Computed values

Pt$_{3}$CoSr$_{2}$Si$_{4}$ (P-4m2, No. 115) by GGA-PBEsol => net magnetization 0.08 μ_B/atom
TlHgCsCl$_{6}$ (P312, No. 149) by PET-OMAD-S (machine-learned potential) => average volume per atom 34.3 Å3/atom
Sn$_{3}$Ge$_{3}$Se$_{5}$Te (P4mm, No. 99), -0.8% (001) biaxial strain by SOGGA11 => average volume per atom 23.6 Å3/atom
Bi$_{2}$Sc$_{2}$Rb$_{2}$Te (I4/mmm, No. 139) by r2SCAN meta-GGA => mass per unit volume 4.941 g/cm3, average nearest-neighbor distance 3.094 Å, a 5.376 Å, lattice parameter c 18.76 Å, mean Te-site bond distance (CN = 4) 2.688 Å
CoRbO$_{2}$ (P6$_{3}$/mmc, No. 194) by r2SCAN meta-GGA => elastic Debye temperature θ$_{D}$ 539.2 K
Sb$_{2}$S$_{2}$Se (I4$_{1}$md, No. 109) by r2SCAN meta-GGA (remark: doubtful: it includes the strain energy of another functional's geometry) => E$_{form}$ -0.13 eV/atom
C$_{14}$H$_{4}$Se$_{12}$ (P-1, No. 2) by rVV10 => E$_{form}$ 0.46 eV/atom
Nb$_{2}$Ta$_{2}$SiC$_{2}$ (R3m, No. 160), +1.2% (0001) biaxial strain by r2SCAN meta-GGA => average volume per atom 14.2 Å3/atom
Bi$_{2}$Au$_{2}$AgK$_{2}$Fr (C2/m, No. 12) by GGA-PBEsol => E$_{form}$ -0.30 eV/atom
Zr2CoRuSi2 (C2/m) by vdW-DF3-opt1 => average volume per atom 15.2 Å3/atom
beta-PbO (Pbcm), at 4 GPa by HSE06 hybrid DFT => theoretical lowest direct band-gap energy E$_{dir}$ 2.882 eV [measured: PbO (P4/nmm) at ambient pressure: smallest direct gap 2.84 eV (300 K, optical absorption)]
Zn$_{3}$Mg$_{4}$O$_{7}$ (R-3m, No. 166), -1% (0001) biaxial strain by MACE-MPA-0+D3(BJ) (machine-learned potential) => average volume per atom 9.5 Å3/atom
Ir$_{2}$NiSe$_{4}$ (C2/m, No. 12), [001] axis strained uniaxially by -2.4% by r2SCAN meta-GGA => DOS near E$_{F}$ (about ±0.2 eV) 0.677 states/eV per atom
GeSi$_{5}$ (P2/c, No. 13), +1% (001) biaxial strain by r2SCAN meta-GGA => theoretical lowest direct band-gap energy E$_{dir}$ 0.578 eV
Ga$_{2}$ZnPo$_{4}$ (Aem2, No. 39) by GGA-PBEsol => average volume per atom 32.3 Å3/atom
scandium oxyiodide (C2/m, No. 12), -2% (100) biaxial strain by DFT-LDA => electron effective mass 1.54 m0
VNb3C2N2 (P3m1) by r2SCAN meta-GGA => average volume per atom 10.6 Å3/atom
Ta5Ge2C3 (R-3m) by GGA-PBEsol => DOS near E$_{F}$ (about ±0.2 eV) 0.424 states/eV per atom
Cr$_{5}$Y$_{3}$O$_{12}$ (Ia-3d, No. 230) by r2SCAN meta-GGA => net magnetization 0.75 μ_B/atom
Ga$_{6}$NiCa (P4/mmm, No. 123) by r2SCAN meta-GGA => E$_{form}$ -0.40 eV/atom
Au$_{2}$Ca$_{5}$ (C2/c, No. 15), [010] axis strained uniaxially by -2.4% by r2SCAN meta-GGA => a 16.92 Å, unit-cell parameter b 6.748 Å, lattice parameter c 7.810 Å, mass per unit volume 4.467 g/cm3, average nearest-neighbor distance 3.016 Å, minimum distance from Au to its nearest neighbors 2.987 Å [measured: Au2Ca5 (C2/c): a = 16.857, b = 6.809, c = 7.746 Å (diffraction, on the paper's own axes)]
Ni$_{6}$PdMn (P-6m2, No. 187) by GGA-PBEsol => mass per unit volume 9.486 g/cm3, average nearest-neighbor distance 2.477 Å, a 5.036 Å, lattice parameter c 4.093 Å, mean Mn-site bond distance (CN = 12) 2.523 Å
ZrHfB$_{4}$ (P6/mmm, No. 191), -3% (10-10) biaxial strain by HISS => DOS near E$_{F}$ (about ±0.2 eV) 0.084 states/eV per atom, energy difference ΔE with respect to the unstrained lattice 40.65 meV per atom, ⟨σ$_{∥}$⟩ (tension positive) -22.95 GPa
TaTiNbW4Cr (R-3m), R-3m order with 0% unlike pairs by AM05 => DOS near E$_{F}$ (about ±0.4 eV) 0.845 states/eV per atom